Computed values

Calculations on BaCaCuZn4Ge3 (space group P-4m2) (-3% biaxial strain in the (001) plane) with PET-OMat-S (machine-learned potential) yield a cell volume per atom of 20 Å³ per atom.

Calculations on Mo2As3 (space group C2/m) (+1.6% biaxial strain in the (001) plane) with PET-MAD-S 1.6 (machine-learned potential) yield a cell volume per atom of 18 Å³ per atom.

With PBEsol, we obtain for SrMgSn2Se4 (space group Cmmm) (-1.5% biaxial strain in the (100) plane) a cell volume per atom of 25 Å³ per atom.

Calculations on FePt3 (space group R-3m) with r²SCAN+rVV10 yield a cell volume per atom of 15 Å³ per atom. As measured, FePt3 (Pm-3m) has a volume of 14.42 Å³/atom (diffraction).

Calculations on YAg2Ga2 (space group I4/mmm) (at 10 GPa) with PBEsol yield a cell volume per atom of 18 Å³ per atom.

With PBEsol, we obtain for Ag2HgGeO4 (space group C2) a cell volume per atom of 14 Å³ per atom.

With LDA, we obtain for Ba3SSe2 (space group P-3m1) a cell volume per atom of 33 Å³ per atom.

With HSE06+D3, we obtain for In4TeSeS2 (space group P1) (Cm order with 30% unlike pairs) a cell volume per atom of 30 Å³ per atom.